Computed values

1. antiperovskite SnCa3O: DFT (PBE) (remark: doubtful: it includes the strain energy of another functional's geometry) ΔHf -1.59 eV/atom
2. MoSnTe4 (space group P2/m): DFT-LDA ΔHf -0.05 eV/atom
3. AgHf2 (space group I4/mmm): LAK calculated band gap 0.00 eV
4. rutile (titanium dioxide), +1.5% axial strain in the [001] direction: Buckingham (force field) energy relative to the unstrained structure 2.549 meV per atom, σ (uniaxial, tension positive) 5.363 GPa
5. CuPt-ordered In2PAs: PBEsol+D3(BJ) calculated minimum direct band gap 0.184 eV
6. bismuth selenoiodide (space group Pnma): HSE06@PBE calculated minimum direct band gap 2.181 eV; vs experiment: BiSeI (Pnma): smallest direct gap 1.39 eV (film, room-temperature photoluminescence peak)
7. InGaAl2P4 (space group P-42m), -3.6% uniaxial strain along [001]: GFN1-xTB (tight binding) energy relative to the unstrained structure 5.229 meV per atom, σ (uniaxial, tension positive) -1.945 GPa
8. MoTaS4, 2D form, ε_biax = +1.5% in plane: MACE-MPA-0 (machine-learned potential) energy relative to the unstrained structure 6.154 meV per atom, mean normal membrane stress (tension positive) 2.020 N/m
9. MnZnTe2 (space group R-3m): WC density of electronic states g(E) within roughly 0.2 eV on either side of the Fermi level 0.500 states/eV per atom, mean Fermi speed 4.926 10⁵ m/s, spin polarization ratio near the Fermi energy -3.83 %, maximum spin magnetic moment on a single atom 3.492 μ_B
10. AuNa2KO2 (space group I4mm): DFT (PBEsol) (remark: doubtful) directional harmonic mean hole mass ⟨1/mh*⟩⁻¹ 2.040 m_0
11. Zn2HfSiO6 (space group R3): DFT (PBEsol) ΔHf -2.39 eV/atom
12. Pb2Ru3Se2 (space group R-3m): AM05 magnetization M 0.14 μ_B/atom
13. SnSiO4 (space group Pc), +2% (001) biaxial strain: TPSS V/N 16.7 Å3/atom
14. PtMo (space group P-6m2), (0001) plane strained biaxially by -3%, remaining dimensions unchanged: DFT (PBEsol) (remark: doubtful: differences from other cells or methods may come from unequal k-meshes, smearings or other settings; without LO-TO splitting) highest Γ-point phonon frequency 240 cm⁻¹
15. TiNbN2 (space group P4/mmm), with the lattice vectors of HfTiN2: DFT (r2SCAN) Debye temperature derived from elastic moduli 714.3 K
16. zinc-blende aluminum arsenide, +1.2% axial strain in the [001] direction: DFT (PBE) directional harmonic mean hole mass ⟨1/mh*⟩⁻¹ 0.238 m_0, energy relative to the unstrained structure 0.760 meV per atom, σ (uniaxial, tension positive) 0.891 GPa